Simulation summary

When InB4PSbAs3 (P1) is calculated with DFT (PBEsol), the atomic volume is 16.1 Å³/atom.

When In$_6$GaSb$_7$ (R3m) is calculated with PET-MAD-S 1.6 (machine-learned potential), the atomic volume is 34.1 Å³/atom.

We ran TM on In4NAs3 (P3m1) (at 6 GPa) and found that its atomic volume is 22.8 Å³/atom.

We ran N12 on SrCa$_3$Ag$_6$Ge$_2$ (R3m) (remark: doubtful: it relaxed to a cell whose proportions differ from the given one's by over 8%) and found that its atomic volume is 21.7 Å³/atom.

We ran DFT (r2SCAN) on In3Al2SbSe6 (C2/m) and found that its atomic volume is 25.1 Å³/atom.

When Mn$_2$C (I4/mcm) is calculated with hybrid DFT (HSE06) (remark: doubtful: it relaxed to a cell whose proportions differ from the given one's by over 8%), the atomic volume is 11.1 Å³/atom.

When SnTe$_3$ (P4/mmm) is calculated with PET-OMat-S (machine-learned potential), the atomic volume is 33.3 Å³/atom.

We ran M06-SX on Cd$_3$SSe$_2$ (Cc) and found that its atomic volume is 27.5 Å³/atom.

In the lab, NiCuSb2 (P-3m1) shows a volume of 18.26 Å³/atom (diffraction). When NiCuSb$_2$ (P$\bar{3}$m1) is calculated with HSEsol, the atomic volume is 17.7 Å³/atom.

We ran PET-OMAD-S (machine-learned potential) on chalcopyrite CdSiSb$_2$ and found that its atomic volume is 29.7 Å³/atom.

When AgCu$_3$Pt$_2$ (P3m1) is calculated with PET-OMat-S (machine-learned potential), the atomic volume is 14.2 Å³/atom.

When RbLiCd3O4 (Cm) (-0.5% uniaxial strain along [010]) is calculated with hybrid DFT (HSE06), the atomic volume is 15.6 Å³/atom.

We ran SG4 on Nb4GaGeC2 (P-6m2) and found that its atomic volume is 14.1 Å³/atom.

We ran rVV10 on ordered Cd$_{0.25}$Hg$_{0.75}$O (Pm) (biaxially strained by +1% in the (010) plane) and found that its atomic volume is 16.3 Å³/atom.

When Au2Al2SeS3 (P1) is calculated with SevenNet-0 (machine-learned potential), the atomic volume is 20.1 Å³/atom.

We ran MACE-MPA-0 (machine-learned potential) on ordered Mg$_{0.5}$Zn$_{0.5}$Se (P3m1) (-2% [0001] uniaxial strain) and found that its atomic volume is 25.3 Å³/atom.

We ran DFT (PBEsol) on Ca$_4$BiS$_2$Br (I4/mmm) and found that its atomic volume is 26.4 Å³/atom.

When KTlPdCl$_3$Br (Pm) is calculated with LC-ωPBE+SOC, the atomic volume is 31.9 Å³/atom.

We ran LAK on GaAl$_4$As$_4$Sb (I$\bar{4}$m2) and found that its atomic volume is 25.0 Å³/atom.

When GaAl$_5$N$_4$P$_2$ (P3m1) is calculated with rMS-RPBEl, the atomic volume is 13.6 Å³/atom.

We ran DFT (r2SCAN) on Au$_4$CuSi (P4/mmm) and found that its atomic volume is 17.6 Å³/atom.

We ran DFT (r2SCAN) on Zn$_2$Ge$_2$PAs$_3$ (C2) and found that its atomic volume is 21.8 Å³/atom.

We ran Stillinger-Weber (force field) on ordered Cd$_{0.8}$Hg$_{0.2}$Te (R3m) and found that its atomic volume is 33.9 Å³/atom.

When WTa$_2$Mo$_6$ (P$\bar{3}$1m) is calculated with EAM (force field), the atomic volume is 16.1 Å³/atom.